Computed values

| formula | symmetry | case | method | result | observed |
|---|---|---|---|---|---|
| Sn$_{2}$F$_{3}$I | Cmcm | (110) facet, slab thickness = 8.1 Å | PBEsol+D3 | electron affinity 2.7 eV | - |
| CdZnSeTe | P3m1 | (11-20) facet, slab thickness = 4.3 Å | LAK | IP 5.9 eV | - |
| TiSnS$_{4}$ | C2/m | 2D sheet, 2 layers thick | r²SCAN | theoretical minimum direct band gap 0.973 eV | - |
| WMoSe$_{4}$ | Pmma | 2D sheet, 1L | PBE+D3(BJ) | average nearest-neighbor distance ⟨d$_{NN}$⟩ 2.532 angstrom; thickness d from the bottommost to the topmost atom 3.360 angstrom; lattice constant a 3.284 angstrom; b-axis length 5.690 angstrom | - |
| CdS | Imm2 | As dopant on a S site (As$_{S}$), 25% As doping, +0.75% biaxial strain in the (110) plane | GGA-PBE | theoretical largest energy gap near the Fermi level 0.814 eV; theoretical gap between the highest occupied and lowest unoccupied levels 0.000 eV | undoped CdS (P63mc): band gap 2.42 eV |
| MnFeTe$_{2}$ | P-3m1 | - | GGA-PBE | theoretical band gap E$_{g}$ 0.0 eV | - |
| SnSi7C8 | Cm | B substituting for C (site 3 of 8), 1 in 16 | r²SCAN | lattice constant a 21.43 angstrom; b-axis length 3.143 angstrom; unit cell dimension c 5.461 angstrom; average bond length at the dopant site (4 nearest neighbors) 1.966 angstrom; volume change per atom 1.370 % | - |
| γ-CuI | - | - | WC | compression modulus 53 GPa | bulk modulus 35.5 GPa |